Benchmark for KAlAs2O7 (P-1)

### Volume
| source | value | notes |
|---|---|---|
| r2SCAN | 13.43 Å³/atom | calculated |
| r2SCAN+rVV10 | 13.15 Å³/atom | calculated |
| experiment | 13.33 Å³/atom | 293 K, diffraction |

### Density
| source | value | notes |
|---|---|---|
| r2SCAN | 3.69 g/cm³ | calculated |
| r2SCAN+rVV10 | 3.76 g/cm³ | calculated |
| experiment | 3.712 g/cm³ | triclinic, calculated from lattice parameters, X-ray diffraction |